First-principles data

In experiments on unstrained Cu2 S4 Sn1 Tl2 (Ibam), the volume is 22.58 Å³/atom (175 K, diffraction). Cu2 S4 Sn1 Tl2 (space group Ibam, orthorhombic) ((100) biaxial strain, ε = +1.2%) was studied in PBEsol, where its average volume per atom equals 22.1 A^3/atom.

Within PBE, Li1 N1 Ru1 (space group P63mc, hexagonal) ((0001) biaxial strain, ε = +1.6%) is found to have a ΔE vs. the undeformed cell of 8.135 meV/atom and a mean biaxial stress (tension positive) of 6.395 GPa.

chalcopyrite CdSiAs2 (space group I-42d) (+3% biaxial strain in the (001) plane) was studied in PET-OMat-S+D3(BJ) (machine-learned potential), where its ΔE vs. the undeformed cell equals 9.411 meV/atom and its mean biaxial stress (tension positive) equals 2.007 GPa.

Within PBEsol, GaHfAs2F (space group P-6m2) is found to have a density of electronic states g(E) within roughly 0.2 eV on either side of the Fermi level of 0.134 states/eV per atom.

Within PBEsol, Co1 Fe7 Mn1 Ni5 (space group P4mm, tetragonal) (remark: doubtful) is found to have a magnetic moment per atom of 1.32 μB/atom.

K4 Sb3 (space group Cmcm, orthorhombic) was studied in PBE+D3(BJ), where its density of electronic states g(E) within roughly 0.4 eV on either side of the Fermi level equals 0.337 states/eV per atom.

Experimentally, TaSe2 (P63/mmc) has a volume of 21.67 Å³/atom (diffraction). Within optB88-vdW, tantalum diselenide (space group Pa-3, cubic) is found to have an average volume per atom of 22.0 A^3/atom.

Ga2 N1 P1 (space group P-6m2, hexagonal) was studied in r2SCAN, where its density of electronic states g(E) within roughly 0.2 eV on either side of the Fermi level equals 0.039 states/eV per atom.

Within PBE, Co1 Ni1 Pt4 Ru2 (space group R-3m, rhombohedral) (remark: doubtful: it includes the strain energy of another functional's geometry) is found to have a formation energy per atom of 0.27 eV atom⁻¹.

ordered Ta0.5Nb0.5Ru (space group I4/mmm, tetragonal) (under 5 GPa pressure) was studied in PBE, where its unit-cell parameter a equals 4.299 Å, its c equals 6.779 Å, its ρ_calc equals 12.62 g/cc, its mean distance to the closest neighbouring atom equals 2.737 Å, its shortest bond length from Nb to its first coordination sphere equals 2.737 Å and its maximum distance from Nb to its first-shell neighbors equals 3.389 Å.

Within r2SCAN+rVV10, InGa2P2Sb (space group P3m1) (on the lattice of InGa2As2Sb) is found to have a calculated Eg of 0.00 eV.

Within PBEsol, Pb2HgSn2Te5 (space group P4mm) is found to have a formation energy per atom of -0.14 eV atom⁻¹.

Within PET-OMAD-S (machine-learned potential), WC-type MoN (space group P-6m2) (remark: doubtful: it includes the strain energy of another functional's geometry) is found to have a structural energy difference relative to the P63/mmc form of 80.07 meV/atom.

Within rigid-ion Morse (force field), rutile SnO2 (space group P42/mnm) (-1.5% uniaxial strain along [100]) is found to have a lowest optical-branch frequency at the BZ center (negative for an imaginary mode) of 169.1 cm-1.

ordered K0.5Na0.5I (space group R-3m, rhombohedral) ((0001) biaxial strain, ε = +1.5%) was studied in r2SCAN0, where its calculated Eg equals 5.82 eV.

Al1 As4 In6 Sb3 (space group Imm2, orthorhombic) ((001) biaxial strain, ε = -0.5%) was studied in SevenNet-l3i5+D3(BJ) (machine-learned potential), where its ΔE vs. the undeformed cell equals 0.283 meV/atom and its mean biaxial stress (tension positive) equals -0.300 GPa.

Within PET-MAD-S 1.6 (machine-learned potential), ZnSiN2 (space group P3m1) (+1.5% shear strain between [11-20] and [1-100]) is found to have a ΔE vs. the undeformed cell of 0.767 meV/atom and a shearing stress of 1.588 GPa.

Within rev-vdW-DF2, ordered HgS0.5Se0.5 (space group Amm2, orthorhombic) is found to have a lowest optical-branch frequency at the BZ center (negative for an imaginary mode) of 17.27 cm-1.

K6 Mg1 Te4 (space group P63mc, hexagonal) was studied in PBE, where its effective mass of electrons equals 0.27 m_0.

Experimentally, WO3 (P4/ncc) at ambient pressure has a volume of 13.74 Å³/atom (diffraction). Within vdW-DF-C09, tetragonal tungsten trioxide (space group P4/ncc, tetragonal) (under 8 GPa pressure) is found to have an average volume per atom of 12.4 A^3/atom.

MnFe6Pt (space group Cmmm) (at 4.5 GPa) was studied in r2SCAN, where its magnetic moment per atom equals 2.51 μB/atom.

Within PBE, MgCd2SSe2 (space group Imm2) is found to have an average volume per atom of 27.4 A^3/atom.

A sheet of HfMoTe4 was studied in PBEsol, where its workfunction equals 5.10 eV.

Within PBE, ordered CdS0.5Te0.5 (space group P-4m2, tetragonal) is found to have an average volume per atom of 31.0 A^3/atom.

Within GFN1-xTB (tight binding), Al5 Ga1 P6 (space group Cm, monoclinic) ((100) plane strained biaxially by +3%, remaining dimensions unchanged) is found to have a ΔE vs. the undeformed cell of 17.41 meV/atom and a mean biaxial stress (tension positive) of 4.043 GPa.

Within PBE, Ga1 In1 O3 (space group Cm, monoclinic) ((100) biaxial strain, ε = +3%) (remark: doubtful) is found to have a harmonic average of the effective mass of holes over crystal directions of 2.378 m_0.

Within HSE03, delafossite copper indium oxide (space group R-3m, rhombohedral) is found to have a calculated Eg of 1.49 eV.

Within PBEsol, CdBe5Sb4 (space group P-42m) (remark: doubtful) is found to have a density of electronic states g(E) within roughly 0.2 eV on either side of the Fermi level of 0.182 states/eV per atom.

Within MACE-MPA-0 (machine-learned potential), Cu1 In1 O6 Sn2 (space group R3, rhombohedral) is found to have a formation energy per atom of -1.50 eV atom⁻¹.

Within TPSS, BeMnN2 (space group P63/mmc) is found to have a magnetic moment per atom of 0.25 μB/atom.

When CdSiO3 (P21/c) is measured, the band gap is 5.1 eV (powder, 10 K, synchrotron UV-VUV luminescence excitation edge). Within HSE06, cadmium metasilicate (space group Pmn21, orthorhombic) is found to have a calculated Eg of 3.42 eV.

ordered AlP0.25As0.75 (space group I-42m, tetragonal) was studied in PBE0, where its calculated Eg^dir equals 2.967 eV.